Calculations on ordered MnSe0.5Te0.5 (#10) (uniaxial strain ε = +1.5% along [001]) with DFT (PBE) yield a volume per atom of 22.1 Å3/atom. Calculations on PtNiGeSi (#31) ((001) in-plane biaxial strain of +1.2%) with PET-OMat-S (machine-learned potential) yield a volume per atom of 14.7 Å3/atom. Calculations on cubic scandium nitride with PET-MAD-S 1.6 (machine-learned potential) yield a volume per atom of 11.2 Å3/atom. Measurements on ScN (Fm-3m) find a volume of 10.94 Å³/atom (diffraction). With CHGNet 0.3.0 (machine-learned potential), we obtain for wurtzite indium phosphide a volume per atom of 26.4 Å3/atom. Measurements on InP (F-43m) find a volume of 25.41 Å³/atom (diffraction). Calculations on As4SSe3I4 (#6) with PET-MAD-S 1.6+D3(BJ) (machine-learned potential) yield a volume per atom of 28.7 Å3/atom. With r2SCAN+D3(BJ), we obtain for ordered In0.75Ga0.25Te0.5Se0.5 (#156) (uniaxial strain ε = +2% along [1-100]) a volume per atom of 31.7 Å3/atom. Calculations on BaLaSn2O6 (#155) (P = 6 GPa) with DFT (PBE) yield a volume per atom of 14.5 Å3/atom. With DFT (PBEsol), we obtain for Co2Au (#194) (P = 6 GPa) a volume per atom of 12.6 Å3/atom.